First-principles data

Compound & Space group & Case & Theory & Remark & Cell volume per atom [Å^3/atom] & measured \\
\hline
caesium hexafluorobromate (CsBrF$_{6}$) & R-3m, rhombohedral & - & AM05 & - & 19.0 & CsBrF6 (R-3): volume = 17.48 Å³/atom (diffraction) \\
Ga$_{2}$NbTiAs$_{2}$ & P4mm, tetragonal & - & PET-OMAD-S (machine-learned potential) & - & 16.5 & - \\
In$_{4}$AlP$_{3}$Bi$_{2}$ & I-4m2, tetragonal & - & MACE-MPA-0 (machine-learned potential) & - & 30.0 & - \\
Pd3Si4 & R-3m & - & MACE-MPA-0 (machine-learned potential) & - & 16.0 & - \\
ordered Ta$_{0.5}$Nb$_{0.5}$C & P-6m2, hexagonal & external pressure of 20 GPa & DFT-HSE06 & - & 10.4 & - \\
copper zinc tin sulfide (Cu$_{2}$ZnSnS$_{4}$) & Ama2, orthorhombic & - & DFT-r2SCAN & - & 20.0 & Cu2ZnSnS4 (I-4): volume = 20.02 Å³/atom (293 K, diffraction) \\
Ge$_{2}$Si$_{3}$C$_{2}$ & R3m, rhombohedral & external pressure of 1.5 GPa & DFT-PBEsol & - & 14.5 & - \\
SrCaPd2Al4Si2 & C2 & -1.2% biaxial strain in the (100) plane & DFT-PBEsol & - & 18.4 & - \\
nitrogen (N) & C2/m, monoclinic & - & rev-vdW-DF2 & doubtful: two programs disagree under rev-vdW-DF2 & 20.7 & - \\
TiTa & P4/nmm, tetragonal & (100) plane strained biaxially by +1.5% & BEEF-vdW & - & 18.0 & - \\
CuAgSe$_{6}$ & C2/m, monoclinic & (100) plane strained biaxially by -2% & r2SCAN+rVV10 & - & 24.0 & - \\
Hg$_{4}$SSe$_{2}$Te & Pmm2, orthorhombic & external pressure of 2 GPa & Stillinger-Weber (force field) & - & 27.6 & - \\
CoIrOs$_{4}$Si$_{2}$ & P-4m2, tetragonal & - & PET-OMat-S (machine-learned potential) & - & 13.4 & - \\
Sn$_{2}$AuNi & P2$_{1}$/m, monoclinic & - & DFT-HSE06 & - & 18.9 & - \\
MgSnCl6 & P312 & - & MACE-MPA-0 (machine-learned potential) & - & 24.3 & - \\
Ga$_{5}$FeOs$_{4}$ & P4/mmm, tetragonal & (110) plane strained biaxially by -0.8% & DFT-PBEsol & - & 13.2 & - \\